Simulation summary

DFT (PBEsol) run on stannite Cu2HgSnS4, uniaxially strained by -0.8% along [100] finished: atomic volume = 20.8 Å3/atom
DD-RSH-CAM run on Na2LiAg3C6 [R32], +2.25% [11-20] uniaxial strain, lateral dimensions fixed finished: computed band gap E_g = 4.47 eV
MACE-MPA-0 (machine-learned potential) run on Hf3AuAl3Si2 [P-62m] finished: G_VRH = 57.56 GPa, Young's modulus (Voigt–Reuss–Hill average) = 154.0 GPa, C11 = 201.6 GPa, C12 = 127.8 GPa, C13 = 131.7 GPa, C33 = 241.9 GPa
DFT-LDA run on Pt5Au [P4/mmm] finished: lowest optical phonon frequency at Γ (imaginary shown as negative) = 52.50 cm⁻¹
WC run on cubic BaMoO3 finished: ΔH_f = -2.50 eV/atom [observed: formation enthalpy = -1228 kJ/mol, or -2.546 eV/atom (cubic perovskite, powder, 298.15 K, oxygen bomb calorimetry)]
r2SCAN meta-GGA run on TlInCd2F4Cl2 [I4mm], P = 1 GPa finished: a = 6.237 Å, c = 10.62 Å, mass density = 5.554 g/cm3, average nearest-neighbor distance ⟨d_NN⟩ = 2.397 Å
vdW-DF3-opt2 run on kesterite-type Cu2ZnGeTe4, uniaxially strained by +2% along [100] finished: lowest optical phonon frequency at Γ (imaginary shown as negative) = 49.39 cm⁻¹
DFT-LDA run on LiAgPb2Cl6 [R3] finished: computed direct gap E_g,dir = 3.147 eV
CHGNet 0.3.0 (machine-learned potential) run on ordered Cd0.25Zn0.75Se [P-4m2] finished: lowest optical phonon frequency at Γ (imaginary shown as negative) = 32.27 cm⁻¹
r2SCAN-L run on BaMgAu2Zn [I-4m2] finished: ΔH_f = -0.58 eV/atom
r2SCAN meta-GGA run on spinel Ge2SiN4, (111) biaxial strain, ε = +2% finished: a = 8.149 Å, mass density = 5.632 g/cm3, average nearest-neighbor distance ⟨d_NN⟩ = 1.869 Å, distance from germanium to the closest atom in its first coordination shell = 2.005 Å, d_max from Ge to its first coordination shell = 2.008 Å, (111) out-of-plane strain = -0.552 %
MS2 run on NaInS2 [R3m] finished: electron band mass = 0.54 m_e